Formula & Symmetry & System & Functional & Remark & Result & experiment \\
\hline
BSb & - & sheet & LAK & - & electron affinity χ 4.11 eV & - \\
PtSn3S7Se & P3m1, no. 156 & - & HSE & - & calculated bandgap 1.37 eV & - \\
Sc4Fe2InAl & Pmmm, no. 47 & (010) biaxial strain, ε = +1.2% & GGA-PBE & - & V/N 18.4 Å3/atom & - \\
orthorhombic tridymite (SiO2) & C2221 & - & LDA & - & V/N 12.9 Å3/atom & volume = 15.08 Å³/atom (diffraction) \\
fcc Ni & - & relaxed from fcc & GGA-PBE & - & θD from the mean sound velocity 487.1 K & Debye temperature = 440 K (calorimetric) \\
Pt6CoNiSi8 & Cm, no. 8 & (001) biaxial strain, ε = +2% & GGA-PBE & - & V/N 14.9 Å3/atom & - \\
Au3Ga3Bi2 & Pmm2 & - & revTPSS & - & electronic DOS in a window of about ±0.2 eV centered on the Fermi energy 0.438 states/eV per atom & - \\
ZrSnS2Se2 & Cm, no. 8 & (100) biaxial strain, ε = +1.2% & r²SCAN+D3(BJ) & doubtful & electronic DOS in a window of about ±0.2 eV centered on the Fermi energy 0.077 states/eV per atom & - \\